Simulation summary

Formula	Symmetry	Case	observed	Method	Mean atomic volume [Å³ per atom]
TiSnS2Se2	P-3m1	-	-	rev-vdW-DF2	22.6
KBaAs	F-43m	-	-	SOGGA	37.9
C3Si	Pmma	under biaxial strain of +3% in the (001) plane	-	r2SCAN meta-GGA	8.4
YNi2B2	Fddd	+1% strain applied along the [001] axis	-	r2SCAN meta-GGA	12.3
CrTl	Fd-3m	-	-	r2SCAN meta-GGA	21.7
L12 Pd3Sn	Pm-3m	+3% biaxial strain in the (111) plane	unstrained Pd3Sn (Pm-3m): volume = 15.61 Å³/atom (diffraction)	r2SCAN meta-GGA	16.6
Ti4ZnCd	Pmmn	-	-	MACE-MPA-0 (machine-learned potential)	17.2
TiP-type HfAs	-	under biaxial strain of +2% in the (0001) plane	-	PET-OMat-S (machine-learned potential)	20.4
Mg6SnAl	P4/mmm	-	-	LAK	21.4
Cs2InCl5	P4/mmm	+1% uniaxial strain along [100]	-	HSE06 hybrid DFT	37.6
fcc Zr	-	-	Zr (Im-3m): volume = 23.72 Å³/atom (diffraction)	r2SCAN meta-GGA	23.3
Sn2PtS3Se3	P3m1	P = 4.5 GPa	-	optPBE-vdW	21.6